Simulation summary

Compound & Symmetry & System & Functional & Remark & Result & experiment \\
\hline
C2H5Cl & No. 14 & - & rVV10 & - & volume per atom 10.0 A^3/atom & volume 10.85 Å³/atom (100 K, diffraction) \\
Bi1 Fe1 O6 Y2 & No. 146 & - & hybrid DFT (HSE06) & not the ground state & elastic stiffness coefficient c44 55.83 GPa; maximum atom-resolved spin moment 4.134 Bohr magnetons; Hill-averaged Poisson ratio 0.334; longitudinal sound speed in the polycrystalline material 5.711 km/s; polycrystalline transverse sound velocity 2.849 km/s; elastic-constant Debye temperature T_D 396.2 K & - \\
Cd2 Mg2 S1 Se3 & No. 156 & - & WC & - & ΔE_f -0.92 eV per atom & - \\
N1 O3 Sr2 Ta1 & No. 71 & - & DFT (LDA) & - & calculated E_g (direct) 0.597 eV & - \\
CaSbO3 & R-3 & - & DFT (r2SCAN) & - & median optical transition energy 6.510 eV & - \\
Ga1 La1 N1 Pt1 & No. 129 & ε_[100] = +2.4%, uniaxial & DFT (PBEsol) & - & density of states N(E) averaged over approximately E_F ± 0.2 eV 0.333 states/eV per atom; ΔE vs. the undeformed cell 2.455 meV per atom; uniaxial stress (+ tensile, − compressive) 2.082 GPa & - \\
Lu2 Si1 Zn3 & No. 69 & - & DFT (PBEsol) & - & ΔE_f -0.50 eV per atom & - \\
Co1 Ge4 Pt3 & No. 6 & - & hybrid DFT (HSE06) & - & calculated VBM–CBM gap 0.00 eV & - \\